compound & space group & system & theory & remark & result & observed \\
\hline
BaSrZn & P4/mmm & on the lattice of BaCaZn & PBEsol & - & density of states within about 0.2 eV of the Fermi level 0.877 states/eV per atom; Drude plasma energy (mean over directions) 3.495 eV; Drude plasma energy (in the basal plane) 3.795 eV; Drude plasma energy (along c) 2.799 eV; resistivity times mean free path, ρλ (mean over directions) 17.49 10⁻¹⁶ Ω m²; resistivity times mean free path, ρλ (in the basal plane) 14.77 10⁻¹⁶ Ω m² & - \\
CaPd2Sn & R-3m & - & r²SCAN & without LO-TO splitting & top optical phonon 215 cm-1 & - \\
RuPt3 & Cmmm & - & HSE06 & - & density of states within about 0.2 eV of the Fermi level 1.134 states/eV per atom; mean Fermi velocity 3.833 10⁵ m/s & - \\
MgScPt2Ga2 & P-3m1 & - & PBEsol & - & density of states within about 0.2 eV of the Fermi level 0.431 states/eV per atom; shear modulus (Hill average) 44.33 GPa; Young's modulus (Hill average) 118.9 GPa; elastic constant C11 246.1 GPa; elastic constant C12 143.5 GPa; elastic constant C13 74.40 GPa & - \\
Ti4C3N & Pm-3m & - & PBEsol & - & lowest optical phonon at the zone centre (negative if imaginary) 296.2 cm⁻¹; electron-phonon coupling constant λ 0.357; electrons' mean free path at 300 K 10.23 nm & - \\
C40 chromium disilicide & P6222 & -3% biaxial strain in the (0001) plane, other dimensions held & MGGAC & - & calculated band gap 0.72 eV & unstrained CrSi2 (C40 hexagonal, P6222): band gap 0.35 eV (indirect) \\
ordered In0.6Ga0.4Sb & R3m & - & SG4 & - & density of states within about 0.2 eV of the Fermi level 0.044 states/eV per atom & - \\
CaGeAs2O8 & C2/m & - & r²SCAN & - & volume 12.4 Å³/atom & - \\
AgCu2AlS4 & I-42m & - & BEEF-vdW & - & calculated band gap 0.00 eV & - \\
L12 MnNi3 & - & - & r²SCAN & - & lowest optical phonon at the zone centre (negative if imaginary) 216.1 cm⁻¹ & - \\
TaRu3Al2 & P4/mmm & - & PBEsol & - & volume 14.0 Å³/atom & - \\
In6BAs7 & R3m & - & LDA & doubtful: it includes the strain energy of another functional's geometry & energy of formation -0.01 eV/atom & - \\
MgAgAl4 & C2/m & +0.8% biaxial strain in the (001) plane & PET-OMat-S (machine-learned potential) & - & volume 17.7 Å³/atom & - \\
LiZn2GaCd & I-4m2 & - & r²SCAN+SOC & - & density of states within about 0.2 eV of the Fermi level 0.401 states/eV per atom & - \\
BeZn3S2Se2 & Cmm2 & - & r²SCAN & - & lowest optical phonon at the zone centre (negative if imaginary) 83.10 cm⁻¹; mean electronic relative permittivity 5.744; long-wavelength refractive index (mean over directions) 2.397 & - \\
TlHF2 & R-3m & - & HSE06 & - & calculated smallest direct gap 5.613 eV & - \\
CsCu3S2 & C2/m & - & r²SCAN0 & - & volume 19.9 Å³/atom & - \\
Y4AsN3 & Pm-3m & - & HSE12 & - & volume 17.3 Å³/atom & - \\
YPt2Cu & P4/mmm & on the lattice of YPt2Pd & PBEsol & - & phonon-limited resistivity at 300 K 9.6 μΩ cm & - \\
YScGa2N4 & C2/m & on the lattice of YScIn2N4 & r²SCAN+D3(BJ)-ATM & - & calculated smallest direct gap 1.867 eV & - \\
Rh2PtCuAl4 & R-3m & - & optB88-vdW & - & volume 14.0 Å³/atom & - \\
zinc silicate & Fd-3m & - & MACE-MPA-0 (machine-learned potential) & - & volume 10.1 Å³/atom & Zn2SiO4 (R-3): volume 12.52 Å³/atom (diffraction) \\
Ti3Ni2Au3 & P-62m & - & PBEsol & - & volume 14.9 Å³/atom & - \\
GaAl5N6 & P31m & - & r²SCAN & - & elastic constant C13 102.8 GPa; elastic constant C33 399.3 GPa; elastic constant C44 117.7 GPa; Poisson's ratio (Hill average) 0.243; Vickers hardness (empirical estimate) 19.65 GPa; longitudinal speed of sound in a polycrystal 10.07 km/s & - \\
AgInSe2 & R-3m & +1.5% uniaxial strain along [1-100], other dimensions held & HSEsol & - & energy relative to the unstrained cell 1.598 meV/atom; uniaxial stress, positive in tension 1.524 GPa & - \\
Hf3Se & Cmcm & - & PBEsol & - & elastic Debye temperature 249.9 K & - \\
3R-MoS2 & R3m & -2.4% biaxial strain in the (0001) plane & rev-vdW-DF2 & - & volume 17.3 Å³/atom & unstrained MoS2 (R3m): volume 17.73 Å³/atom (diffraction) \\
ordered Mg0.75Hg0.25S0.75Se0.25 & Cm & - & AM05 & - & volume 24.3 Å³/atom & - \\
AuCrS2 & R-3m & - & PBEsol+U & - & net moment 0.00 μB/atom & - \\
Nb2In & I4/mmm & - & r²SCAN+SOC & - & calculated band gap 0.00 eV & - \\
GaAl2NP2 & Imm2 & at 3 GPa & PBEsol & - & volume 16.3 Å³/atom & - \\
Ag3SeF2 & Immm & - & HSE06 & without LO-TO splitting & top optical phonon 235 cm-1 & - \\